- Al3 Ti1 (P6$_{3}$/mmc), neutral helium in an interstitial position, 48-atom cell: HSE06 electronic density of states near the Fermi level (within about 0.4 eV) 0.366 states/eV per atom
- InGaAlB2Sb5 (Cm): PET-MAD-S 1.6 (machine-learned potential) isotropic aggregate V$_{P}$ 4.536 km s⁻¹, isotropic aggregate V$_{S}$ 2.631 km s⁻¹, elastic-constant Debye temperature T$_{D}$ 296.6 K
- Fe2 O3 (R$\bar{3}$c): PET-OMat-S (machine-learned potential) cell volume per atom 10.6 A^3/atom [measured: volume = 10.09 Å³/atom (diffraction)]
- Ba2 O7 Si2 Zn1 (C2/c), substitutional rubidium impurity at the barium site, 25% Rb: r2SCAN theoretical widest gap in the density of states around E$_{F}$ 4.644 eV, theoretical gap between the highest occupied and lowest unoccupied levels 0.000 eV
- P3 Ti5 (P6$_{3}$/mcm), substitutional vanadium impurity at the titanium site (5-fold site), 1 in 20: vdW-DF-cx electronic density of states near the Fermi level (within about 0.4 eV) 0.844 states/eV per atom
- Mo1 N4 Sc3(0 1 0) (P2/c), 12.4 Å film: PBEsol work function φ 2.24 eV
- Ba3 O9 Sc1 Ti2 (P$\bar{3}$m1), neutral antisite scandium on the titanium sublattice, 30-atom cell: PBEsol average outward breathing displacement of the defect's nearest neighbours 0.090 Å, maximum host-atom displacement 0.097 Å
- F3 O2 Re1 (P2$_{1}$/c), substitutional chlorine impurity at the oxygen site (site 2 of 2), 1 in 16: rVV10 (remark: doubtful: the result may have an error that comes from the set-up or the analysis) max. atomic spin moment m$_{s}$ 0.402 μB
- Ag5 Au7 (C2/m), substitutional lead impurity at the silver site (next to 5 Ag and 7 Au), 1 in 15: LDA electronic density of states near the Fermi level (within about 0.4 eV) 0.272 states/eV per atom
- Bi2CuO4 (P4/ncc), Zn substituting for Bi, 1 in 8: PBEsol+DMFT (remark: not the ground state) largest long-lived d-shell local moment in the paramagnetic state 0.795 μB, largest instantaneous d-shell magnetic moment 0.924 μB
- Te1 Ti3(1 1 1) (Pm$\bar{3}$m), 11.8 Å film: mBEEF (remark: doubtful: it includes the strain energy of another functional's geometry) E$_{surf}$ 1.26 J/m²
- Sr2Sn (Pnma), (001) surface, 15.0 Å film: r2SCAN theoretical energy band gap 0.37 eV
- Ni1 Pd2 Sb6(10$\bar{1}$0) (P$\bar{3}$1m), 22.9 Å film: PBEsol work function φ 4.64 eV
- Cu1 Ti3 (P4/mmm), neutral antisite copper on the titanium sublattice (next to 4 Cu and 8 Ti), 32-atom cell: r2SCAN average outward breathing displacement of the defect's nearest neighbours -0.024 Å, maximum host-atom displacement 0.091 Å
- Rh4NiSi2 (R-3m), As substituting for Si, 1 in 8: HSE06 electronic density of states near the Fermi level (within about 0.4 eV) 0.496 states/eV per atom
- Ag1 Cu7(1 0 0) (I4/mmm), 7.3 Å film: PBEsol electronic density of states near the Fermi level (within about 0.2 eV) 0.332 states/eV per atom
- 1T-PtSe$_{2}$, substitutional tellurium impurity at the platinum site, 1 in 9: HSE06+D3(BJ) electronic density of states near the Fermi level (within about 0.4 eV) 0.101 states/eV per atom
- Rh1 Ru4 Ti5(1 0 1) (P4/mmm), 12.0 Å film: r2SCAN E$_{surf}$ 2.94 J/m²
- Co1 Cu4 (R$\bar{3}$m): PBEsol+DMFT largest long-lived d-shell local moment in the paramagnetic state 0.981 μB, largest instantaneous d-shell magnetic moment 1.643 μB, quasiparticle mass enhancement factor m*/m$_{b}$ 2.555
- La2 O2 Sb1 (I4/mmm): HSE06 electronic density of states near the Fermi level (within about 0.2 eV) 0.147 states/eV per atom
- Cu1 O6 Po1 Ra2 (Fm$\bar{3}$m), neutral antisite polonium on the copper sublattice, 40-atom cell, from the pure elements: r2SCAN+rVV10 (remark: doubtful: it includes the strain energy of another functional's geometry) formation energy E$_{f}$ -2.61 eV
- Nb1 O2(0 0 1) (P2$_{1}$/c), 7.6 Å film: PBEsol+DMFT theoretical energy band gap 0.00 eV [measured: bulk Nb1 O2 (I41/a): band gap = 0.88 eV]
- Ag1 Br1 O2 Sr2(11$\bar{2}$0) (R$\bar{3}$m), 6.0 Å film: r2SCAN E$_{surf}$ 0.69 J/m²
- Al2 C2 Cr1 Zr3 (P3m1), neutral missing zirconium atom (site 2 of 3), 32-atom cell, from the pure elements: PET-OMat-S (machine-learned potential) formation energy E$_{f}$ 4.52 eV